## CuFe2IO6 (space group R3)
HSE results
formation enthalpy: -0.87 eV atom⁻¹

## ordered InGa0.5Al0.5O3 (space group P-6m2), external pressure of 5 GPa
TASK results
calculated minimum direct band gap: 4.012 eV

## GaPTe3Se (space group P1)
GGA-PBEsol results
cell volume per atom: 29.4 Å³/atom

## La2Ta3NbRu6 (space group I4mm)
PET-OMat-S (machine-learned potential) results
cell volume per atom: 18.2 Å³/atom

## Ir2Si3 (space group P63/mmc)
PET-OMat-S (machine-learned potential) results
remark: without LO-TO splitting
highest Γ-point phonon frequency: 367 1/cm

## sodium lithium oxide Na5LiO6 (space group Cm)
r²SCAN results
remark: doubtful
reciprocal of the direction-averaged inverse hole effective mass: 4.736 m_0

## lanthanum platinum arsenide LaPtAs (space group P63/mmc)
r²SCAN results
length of lattice vector a: 4.368 Å
c: 8.198 Å
density: 10.03 g/cc
average nearest-neighbor distance ⟨d_NN⟩: 2.764 Å

## Hf2CAs (space group R3m)
GGA-PBEsol results
density of states N(E) averaged over approximately E_F ± 0.2 eV: 0.601 states/eV per atom
mean Fermi velocity ⟨v_F⟩: 4.034 10⁵ m/s
shear modulus (VRH average): 74.98 GPa
isotropic Young's modulus in the Voigt–Reuss–Hill (VRH) scheme: 197.3 GPa
stiffness matrix element C11: 228.7 GPa
stiffness matrix element C12: 143.0 GPa

## Ti2Pt2InBi intermetallic (space group I-42d)
GGA-PBEsol results
remark: doubtful
static ε_r: 28.7

## 8H-SiC (space group P63mc), -1.5% uniaxial strain along [0001]
GFN1-xTB (tight binding) results
cell volume per atom: 11.2 Å³/atom
experiment: unstrained SiC (8-layer polytype, P63mc): volume 10.34 Å³/atom (diffraction)

## LiIn2AsS2 (space group I-4m2)
PET-OMat-S (machine-learned potential) results
stiffness matrix element C44: 25.13 GPa
isotropic Poisson ratio (VRH): 0.282
longitudinal wave velocity of the polycrystalline aggregate: 3.992 km/s
transverse elastic wave velocity in the polycrystal: 2.201 km/s
Θ_D (elastic): 248.5 K

## GaBr2I (space group C2/m)
PET-OMAD-S+D3(BJ) (machine-learned potential) results
cell volume per atom: 33.4 Å³/atom

## LiRh2Sn intermetallic (space group Fm-3m)
HSE results
density of states N(E) averaged over approximately E_F ± 0.2 eV: 0.238 states/eV per atom
mean Fermi velocity ⟨v_F⟩: 9.466 10⁵ m/s

## VRh intermetallic (space group P2/m), under biaxial strain of +2% in the (001) plane
PET-OMat-S (machine-learned potential) results
ΔE vs. the undeformed cell: 12.29 meV/atom
average of the two in-plane principal stresses (tension taken as positive): 6.870 GPa

## V2AlC MAX phase (space group P63/mmc)
vdW-DF-cx results
density of states N(E) averaged over approximately E_F ± 0.2 eV: 0.563 states/eV per atom

## RbKLiBi intermetallic (space group P21/m)
GGA-PBEsol results
cell volume per atom: 38.1 Å³/atom

## InGa2P2Sb (space group Imm2)
PET-OMAD-S (machine-learned potential) results
cell volume per atom: 24.4 Å³/atom

## BN (space group Fmm2)
LDA results
cell volume per atom: 8.7 Å³/atom
experiment: BN (F-43m): volume 5.91 Å³/atom (diffraction)

## SrPb3S4 (space group R-3m)
HSE results
calculated energy gap: 1.47 eV

## CdIn2GeSb2As2 (space group Fmm2)
r²SCAN results
formation enthalpy: -0.17 eV atom⁻¹

## ordered AlP0.5As0.5 (space group P3m1), +2.4% biaxial strain parallel to (0001), zero out-of-plane strain
HSE results
calculated energy gap: 2.39 eV

## Ga5N2Sb3 (space group Imm2)
r²SCAN results
density: 6.533 g/cc
average nearest-neighbor distance ⟨d_NN⟩: 2.301 Å
length of lattice vector a: 3.249 Å
cell parameter along the b axis: 22.72 Å
c: 5.108 Å
⟨d_NN⟩ (Sb site, 4-fold coordination): 2.836 Å

## thallium zirconium fluoride Tl2ZrF6 (space group P-3m1), under biaxial strain of +1% in the (0001) plane
SevenNet-l3i5 (machine-learned potential) results
ΔE vs. the undeformed cell: 0.445 meV/atom
average of the two in-plane principal stresses (tension taken as positive): 0.366 GPa

## Ca2SnGeSe4 (space group P2/m), -1.5% biaxial strain in the (001) plane
MACE-MPA-0 (machine-learned potential) results
remark: without LO-TO splitting
highest Γ-point phonon frequency: 203 1/cm